Computed values

We ran Hartree-Fock+SOC on GaGeP (P3m1) (+1.5% shear strain between [0001] and [11-20]) and found that its lowest optical-branch frequency at the BZ center (negative for an imaginary mode) is 82.03 1/cm. When LuHAt2 (P6_3/mmc) is calculated with optB88-vdW, the calculated VBM–CBM gap is 2.58 eV. We ran MS0 on La2Al3C (Imm2) and found that its formation energy is -0.22 eV per atom. When MgSnAsP (I2_12_12_1) is calculated with r²SCAN, the electron effective mass m* is 0.13 m0. When RuPtAl2 (P4/mmm) is calculated with vdW-DF-cx, the calculated VBM–CBM gap is 0.00 eV. When Ti2VMoC4 (R3m) is calculated with LDA (remark: doubtful: it includes the strain energy of another functional's geometry), the formation energy is -0.59 eV per atom. We ran N12 on Cs2RbMg3H9 (R-3m) and found that its electron effective mass m* is 0.40 m0. When MgYLa2O (P4/mmm) is calculated with HSE06, the near-Fermi-level density of states (DOS, window half-width ≈ 0.2 eV) is 0.721 states/eV per atom. When La2CuAsS5 (Ima2) is calculated with r²SCAN, the lowest optical-branch frequency at the BZ center (negative for an imaginary mode) is 15.94 1/cm. We ran MS2 on cubic perovskite YAlO3 (Pm-3m) and found that its mean atomic volume is 10.0 A^3/atom. In experiments on YAlO3 (P63/mmc), the volume is 12.34 Å³/atom (diffraction). We ran LDA on ScInGaAl3P6 (P3) and found that its hole effective mass (harmonic mean over directions) is 0.750 m0 and its ΔH_mix relative to In2GaAl3P6 (P31m) and Sc2GaAl3P6 (P31m) is 2.408 meV/atom. When NiAlGe (F-43m) (+1.6% uniaxial strain along [110]) is calculated with PBEsol, the near-Fermi-level density of states (DOS, window half-width ≈ 0.2 eV) is 0.344 states/eV per atom, the mean Fermi velocity ⟨vF⟩ is 8.787 10⁵ m/s, the strain-induced change in total energy is 1.860 meV/atom and the σ (uniaxial, tension positive) is 2.511 GPa.